| crystal | symmetry | case | experiment | method | remark | V/N [A^3/atom] |
|---|---|---|---|---|---|---|
| trigonal Mn<sub>2</sub>N | P-31m | all spins aligned parallel | - | r²SCAN | doubtful | 10 |
| cubic SnS | Pm-3m | - | SnS (Pnma): volume 24.19 Å³/atom (diffraction) | PET-OMAD-S (machine-learned potential) | - | 21 |
| rhombohedral SrZnO<sub>2</sub> | R-3m | - | SrZnO2 (Pnma): volume 13.90 Å³/atom (diffraction) | GGA-PBEsol | - | 19 |
| orthorhombic Ti<sub>2</sub>MoGe<sub>6</sub> | C222 | -0.5% equibiaxial strain in (001) | - | HSE | - | 15 |
| cubic Mg<sub>2</sub>Ge | - | uniaxially strained by +1% along [001] | - | HSE | - | 22 |
| monoclinic Ga<sub>4</sub>Al<sub>3</sub>InAs<sub>6</sub>Sb<sub>2</sub> | Cm | uniaxially strained by +2.4% along [100] | - | HSE | - | 25 |
| rhombohedral Cr<sub>3</sub>Mo<sub>3</sub>Sn<sub>2</sub> | R-3 | - | - | GGA-PBEsol | - | 15 |
| Ba2BiTaO6 | R-3 | at 2 GPa | - | GGA-PBEsol | - | 15 |
| orthorhombic Ta<sub>4</sub>VW | Pmmm | - | - | r²SCAN | - | 17 |
| Sr4Te3S | Pm-3m | +2% uniaxial strain along [001] | - | PET-OMat-S (machine-learned potential) | - | 36 |
| tetragonal KV<sub>2</sub>S<sub>2</sub>O | P4/mmm | -0.8% equibiaxial strain in (001) | - | r²SCAN | - | 18 |
| BeMg3S2Se2 | R3m | -2.25% biaxial strain in the (10-10) plane | - | GGA-PBEsol | - | 22 |